Calculations on orthorhombic VCo4Ga3 [Cmcm] (under an applied pressure of 10 GPa) with r2SCAN yield a volume per atom of 11.1 Å3/atom.

With PBEsol, we obtain for monoclinic Na2CaHfTe4 [P2/m] a volume per atom of 29.6 Å3/atom.

Experimentally, Mn23C6 (Fm-3m) at ambient pressure has a volume of 10.25 Å³/atom (298 K, diffraction). Calculations on cubic Mn23C6 [Fm-3m] (under an applied pressure of 6 GPa) with CHGNet 0.3.0 (machine-learned potential) yield a volume per atom of 9.5 Å3/atom.

With PBEsol, we obtain for orthorhombic ordered ZrSiTe0.5Se0.25S0.25 [Imm2] a volume per atom of 19.5 Å3/atom.